Calculated properties

Q: What does r2SCAN give for BiAlPd2Hf2 (I-42d)?
A: The average volume per atom is 20.9 Å³ per atom.

Task: estimate the HSE06+D3 result for LiOH·H2O (C2/m).
Answer: average volume per atom 7.3 Å³ per atom
Experimentally, LiOH·H2O (C2/m) has a volume of 7.59 Å³/atom (diffraction).

Q: What does r2SCAN give for ordered Hg0.2Cd0.8 (P-3m1)?
A: The average volume per atom is 22.6 Å³ per atom.

Task: estimate the PBE result for LiVO3 (R3c).
Answer: average volume per atom 9.8 Å³ per atom